First-principles data

## MgZn3Sb4 in Pc
r2SCAN+rVV10 results
atomic volume: 25.0 A^3/atom

## CsInO2 in Pbca, No. 61
r²SCAN results
atomic volume: 21.1 A^3/atom

## GaGe6Sb in I-42m, No. 121
r²SCAN results
atomic volume: 24.4 A^3/atom

## Ba2Pb2Mn3O10 in Cmce, No. 64
r2SCAN+U results
atomic volume: 13.8 A^3/atom

## MgZn3O4 in P-43m, No. 215
r²SCAN results
atomic volume: 11.8 A^3/atom

## Sr2ZrTi(BO3)4 in P-1
r²SCAN results
atomic volume: 11.8 A^3/atom

## lutetium disilicate in P41212, No. 92
r²SCAN results
atomic volume: 11.7 A^3/atom
measured: volume = 11.70 Å³/atom (293 K, diffraction)

## Dy2MgGe2 in P4/mbm, No. 127
r²SCAN results
atomic volume: 22.1 A^3/atom

## C12H10 in P21/c
HSE06+D3 results
atomic volume: 9.1 A^3/atom

## Ca2Pd2Sn in C2/c, No. 15
r²SCAN results
atomic volume: 22.8 A^3/atom

## Pt2SeS in P-4m2, No. 115
r²SCAN results
atomic volume: 20.1 A^3/atom

## PdBi4 in Im-3m, No. 229
r2SCAN+rVV10 results
atomic volume: 30.1 A^3/atom

## Ga3OCl5 in P21/c, No. 14
r2SCAN+rVV10 results
atomic volume: 26.0 A^3/atom

## Pt2HfS6 in C2/m, No. 12
r2SCAN+rVV10 results
atomic volume: 20.7 A^3/atom

## Rb2HfTe2F in P-3m1, No. 164
r2SCAN+rVV10 results
atomic volume: 28.6 A^3/atom

## GaAlH4SeSBrCl5 in P1, No. 1
r2SCAN+rVV10 results
atomic volume: 21.6 A^3/atom

## GeSiC2 in P-4m2, No. 115
r2SCAN+rVV10 results
atomic volume: 11.1 A^3/atom

## Th2NiB10 in Pbam, No. 55
r²SCAN results
atomic volume: 10.2 A^3/atom
measured: volume = 10.15 Å³/atom (diffraction)

## Sn2PSe in R-3m
r²SCAN results
atomic volume: 24.0 A^3/atom

## Ta3W2B in Cmcm, No. 63
r²SCAN results
atomic volume: 15.0 A^3/atom

## Ba2Sr2HgMn2O9 in P321, No. 150
r2SCAN+U results
atomic volume: 14.5 A^3/atom

## SrCuPH in P4/nmm
r2SCAN+rVV10 results
atomic volume: 16.5 A^3/atom

## Sc3Pd7Au2 in Cmmm, No. 65
r2SCAN+rVV10 results
atomic volume: 15.8 A^3/atom

## Mg2CdTe3 in P3m1, No. 156
r2SCAN+rVV10 results
atomic volume: 33.8 A^3/atom

## MoBO3 in R-3c, No. 167
GGA-PBEsol results
atomic volume: 9.8 A^3/atom

## HfRhCu2 in I4/mmm, No. 139
r²SCAN results
atomic volume: 14.2 A^3/atom

## zinc blende gallium(III) arsenide
r²SCAN results
atomic volume: 22.7 A^3/atom
measured: volume = 22.59 Å³/atom (diffraction)

## Na2N in Imm2, No. 44, no spin
rev-vdW-DF2 results
atomic volume: 25.2 A^3/atom

## Nb6InSb in Pm-3, No. 200
GGA-PBEsol results
atomic volume: 18.1 A^3/atom

## InGaPb2 in P4/nmm, No. 129
GGA-PBEsol results
atomic volume: 26.6 A^3/atom

## Rb7Na3Er4(IO3)F21 in R3, No. 146
r2SCAN+rVV10 results
atomic volume: 17.0 A^3/atom

## Nb2V4O9 in P-1, No. 2
r2SCAN+U results
atomic volume: 11.0 A^3/atom